Simulation summary

HfTaNbIr (F-43m) by OFR2 → formation enthalpy -0.46 eV per atom
W3PN2 (R32, no. 155) by r²SCAN → formation enthalpy 0.00 eV per atom
Ca6HfSe7S (I4mm, no. 107) by PBEsol → formation enthalpy -1.92 eV per atom
In2SSe2 (Imm2, no. 44) by PET-OMat-S (machine-learned potential) → formation enthalpy -0.53 eV per atom
Cs2Ge2BrCl5 (Cm) by r2SCAN+rVV10 → formation enthalpy -1.51 eV per atom
Sc2O2ClI (P4mm) by r²SCAN → formation enthalpy -3.01 eV per atom
ordered Zr0.5Ti0.5N (P-6m2, no. 187) by LDA → formation enthalpy -2.06 eV per atom
In2AlGaN3As (Pm, no. 6) by r2SCAN+SOC → formation enthalpy -0.30 eV per atom
TlGeSbBr6 (P312) by revTPSS → formation enthalpy -0.72 eV per atom
AlGa2P3Ge3S3 (P31m) by PET-OMat-S+D3(BJ) (machine-learned potential) → formation enthalpy -0.40 eV per atom
AlVPd2 (P4/mmm, no. 123) by HSE06 → formation enthalpy -0.59 eV per atom
MgRhCuGa (Pmmm, no. 47) by PBEsol → formation enthalpy -0.38 eV per atom
chalcostibite copper antimony disulphide by HSE06+D3(BJ) → formation enthalpy -0.41 eV per atom; vs measured: formation enthalpy = -0.3288 eV/atom (powder, 298 K, EMF with a Cu+ solid electrolyte)
PbZn3Se2Te2 (Cm, no. 8) by PBEsol → formation enthalpy -0.39 eV per atom
Cs4Na2PAs (P-6m2) by PET-OMAD-S (machine-learned potential) → formation enthalpy -0.30 eV per atom
CaCuBN (P4/nmm, no. 129) by r²SCAN → formation enthalpy -0.80 eV per atom
NaZn2GaO4 (I-42m, no. 121) by RPA@r2SCAN (remark: doubtful: the k-mesh, or the interpolation on it, may be too coarse) → formation enthalpy -1.89 eV per atom
In2GaP3 (Cmc21, no. 36) by LDA (remark: doubtful: it includes the strain energy of another functional's geometry) → formation enthalpy -0.26 eV per atom
NiCu2Al (P4/mmm, no. 123) by r²SCAN → formation enthalpy -0.29 eV per atom
YAgZrS4 (Imma, no. 74) by PET-OMAD-S+D3(BJ) (machine-learned potential) → formation enthalpy -1.56 eV per atom
Pt3Cd (P-6m2, no. 187) by r2SCAN+rVV10 → formation enthalpy -0.08 eV per atom
CuIn4AlSe8 (P-42m, no. 111) by PBEsol → formation enthalpy -0.52 eV per atom
Mg3ZrSc2Pd6 (Immm, no. 71) by PET-OMAD-S (machine-learned potential) → formation enthalpy -0.79 eV per atom
Mg2La2Li2Si3Ge (C2, no. 5) by r²SCAN → formation enthalpy -0.56 eV per atom
In2Ga2P3As (P3m1, no. 156) by PET-MAD-S 1.6 (machine-learned potential) → formation enthalpy -0.40 eV per atom
ordered Hg0.6Zn0.4Te (R3m, no. 160) by r²SCAN → formation enthalpy -0.32 eV per atom
Al3PAsSb (P3m1, no. 156) by PBEsol → formation enthalpy -0.32 eV per atom
MgCu2Sn (Fm-3m, no. 225) by PET-OMAD-S (machine-learned potential) → formation enthalpy -0.07 eV per atom
NbW3 (Immm, no. 71) by SevenNet-0 (machine-learned potential) → formation enthalpy -0.17 eV per atom
Mo2RhAg (Pmmm) by r²SCAN → formation enthalpy 0.24 eV per atom
ScSeCl (Pmmn, no. 59) by rVV10 → formation enthalpy -1.97 eV per atom
LiTiPdGa (F-43m, no. 216) by TPSS → formation enthalpy -0.56 eV per atom